{"compound": "Ni4Pd3Pt", "space_group": "Cm, No. 8", "system": "no spin", "method": "N12", "remark": "doubtful: it includes the strain energy of another functional's geometry", "ΔE relative to the ferromagnetic (FM) start [meV per Ni atom]": 57.13}
{"compound": "ZrTaVMoS8", "space_group": "Pmm2", "method": "r2SCAN+D3(BJ)", "spin polarization ratio near the Fermi energy [%]": 32.45}
{"compound": "Mg3ZnS4", "space_group": "P-43m, No. 215", "method": "PBEsol", "ρ [g cm⁻³]": 2.235, "mean nearest-neighbour distance [Å]": 2.395, "cell parameter a [Å]": 5.829, "mean distance d_avg of the 6 nearest atoms from the Mg site [Å]": 2.619}
{"compound": "Cu3Ta", "space_group": "Pmmn, No. 59", "method": "EAM (force field)", "remark": "doubtful: it relaxed to a cell whose proportions differ from the given one's by over 8%", "Θ_D (elastic) [K]": 313.9}
{"compound": "ZnCdLa2As2O2", "space_group": "P-4m2, No. 115", "method": "MACE-MPA-0 (machine-learned potential)", "cell volume per atom [Å³ per atom]": 19.7}
{"compound": "Al2Ru", "space_group": "I4/mmm, No. 139", "system": "-1.5% biaxial strain in the (100) plane", "method": "SG4", "energy relative to the unstrained structure [meV per atom]": 6.762, "avg. in-plane stress (+ = tension) [GPa]": -5.243}
{"compound": "Cu2Sn3ZnO6", "space_group": "P4mm", "method": "rVV10", "formation energy [eV atom⁻¹]": -1.08}
{"compound": "Pd5VAs", "space_group": "P4/mmm, No. 123", "method": "HSE06", "remark": "doubtful: the cell isn't fully relaxed", "mean density of states in a window of roughly ±0.2 eV centred on E_F [states/eV per atom]": 0.273, "spin polarization ratio near the Fermi energy [%]": 45.50, "maximum local spin moment [μB]": 2.187}
{"compound": "elemental nitrogen (N)", "space_group": "P6_3/mmc, No. 194", "method": "DD-PBE0", "reflectance (589 nm) [%]": 1.423, "n(589 nm)": 1.271, "imaginary refractive index (589 nm)": 0.000, "n(193 nm)": 1.295, "imaginary refractive index (193 nm)": 0.000, "measured": "N2 (solid): refractive index = 1.22 (4 K)"}
{"compound": "AgAuC4P4", "space_group": "P2/c, No. 13", "method": "HSE06", "calculated band gap [eV]": 1.86}
{"compound": "Sn3Ta2S10", "space_group": "P-3m1, No. 164", "method": "HSE06+D3(BJ)", "calculated band gap [eV]": 0.00}
{"compound": "Sc3Sb2Bi", "space_group": "P6_3/mmc, No. 194", "method": "r2SCAN", "mean density of states in a window of roughly ±0.4 eV centred on E_F [states/eV per atom]": 0.212}
{"compound": "C4H9Sb7", "space_group": "P2_1/m, No. 11", "method": "MS0", "calculated band gap [eV]": 0.00}
{"compound": "Al4Co2CuRu", "space_group": "I4/mmm, No. 139", "method": "BLYP", "mean density of states in a window of roughly ±0.2 eV centred on E_F [states/eV per atom]": 0.376}
{"compound": "TaHfS2Se2", "space_group": "P-3m1, No. 164", "method": "rVV10", "cell parameter a [Å]": 3.600, "lattice constant c [Å]": 12.15, "ρ [g cm⁻³]": 7.082, "mean nearest-neighbour distance [Å]": 2.601}
{"compound": "In4Ni2Pt", "space_group": "R-3m, No. 166", "system": "+3% uniaxial strain along [0001], other dimensions held", "method": "mBEEF", "mean density of states in a window of roughly ±0.2 eV centred on E_F [states/eV per atom]": 0.527}
{"compound": "TiCu2Ag2S4", "space_group": "I-42m, No. 121", "method": "PBEsol", "hole conductivity effective mass (directional harmonic mean) [m₀]": 1.042}
{"compound": "Zn2AgHf", "space_group": "Fm-3m, No. 225", "system": "on the lattice of LaAgZn2", "method": "v2-sregTM", "mean density of states in a window of roughly ±0.2 eV centred on E_F [states/eV per atom]": 0.523, "average electron speed at the Fermi level [10⁵ m/s]": 5.297}
{"compound": "CoNi3Cu2", "space_group": "P3m1", "method": "MACE-MPA-0 (machine-learned potential)", "cell volume per atom [Å³ per atom]": 11.3}
{"compound": "Pb3SnSe4", "space_group": "C2/m", "method": "HSE06", "cell parameter a [Å]": 14.39, "unit-cell edge length b [Å]": 4.334, "lattice constant c [Å]": 7.513, "ρ [g cm⁻³]": 7.604, "mean nearest-neighbour distance [Å]": 3.043, "cell angle beta (conventional cell) [deg]": 100.1}
{"compound": "PbBaCl", "space_group": "R-3m, No. 166", "method": "vdW-DF3-opt1", "remark": "without LO-TO splitting", "highest optical phonon frequency at Γ [cm-1]": 169}
{"compound": "silicon(IV) oxide (SiO2)", "space_group": "Cc, No. 9", "system": "+3% shear strain between [010] and [001]", "method": "HSE06", "calculated direct gap E_g,dir [eV]": 7.415, "energy relative to the unstrained structure [meV per atom]": 1.173, "τ_shear [GPa]": 0.808, "measured": "unstrained SiO2 (P42/mnm): optical gap = 8.75 eV (single crystal, 290 K, optical absorption threshold)"}
{"compound": "BiAg3O4", "space_group": "P1, No. 1", "method": "mBEEF", "remark": "doubtful: it includes the strain energy of another functional's geometry", "energy difference ΔE with respect to the I-42m ordered configuration [meV per atom]": -1.213}
{"compound": "WNbTa6C4N4", "space_group": "Fmm2, No. 42", "method": "r2SCAN+SOC", "calculated band gap [eV]": 0.00}
{"compound": "YAB (YAl3B4O12)", "space_group": "R32", "system": "at 8 GPa", "method": "r2SCAN", "calculated direct gap E_g,dir [eV]": 6.263, "measured": "YAl3B4O12 (R32) at ambient pressure: optical gap = 7.5 eV (ultraviolet transmission cutoff)"}
{"compound": "CrCu2SiSe4", "space_group": "Pmn2_1, No. 31", "method": "MACE-MPA-0 (machine-learned potential)", "remark": "without LO-TO splitting", "highest optical phonon frequency at Γ [cm-1]": 366}
{"compound": "PtPdSi2", "space_group": "P21/m", "system": "+3.6% biaxial strain in the (010) plane, other dimensions held", "method": "r2SCAN", "remark": "doubtful", "energy relative to the unstrained structure [meV per atom]": 42.45}
{"compound": "ytterbium dichloride (YbCl2)", "space_group": "Pnnm, No. 58", "system": "on the lattice of YbBr2", "method": "r2SCAN", "remark": "4f levels left out", "shear modulus (VRH average) [GPa]": 13.30, "Young's modulus E in the Hill approximation [GPa]": 31.29, "Voigt-Reuss-Hill Poisson ratio ν_VRH": 0.176, "longitudinal wave velocity of the polycrystalline aggregate [km/s]": 2.814, "transverse acoustic velocity v_T in polycrystalline form [km/s]": 1.764}
{"compound": "CuCoRhMo", "space_group": "F-43m, No. 216", "method": "r2SCAN", "remark": "not the ground state", "ρ [g cm⁻³]": 10.20, "mean nearest-neighbour distance [Å]": 2.570, "cell parameter a [Å]": 5.936, "mean distance d_avg of the 8 nearest atoms from the Mo site [Å]": 2.570}
{"compound": "CuOsLa2Si4", "space_group": "Amm2, No. 38", "method": "PBEsol", "mean density of states in a window of roughly ±0.2 eV centred on E_F [states/eV per atom]": 0.466}
{"compound": "LiNbRuSi", "space_group": "F-43m", "method": "PBEsol", "bulk modulus K [GPa]": 194}
{"compound": "PbSnLi8O8", "space_group": "Amm2, No. 38", "method": "HSE06", "average electron effective mass [m₀]": 0.58}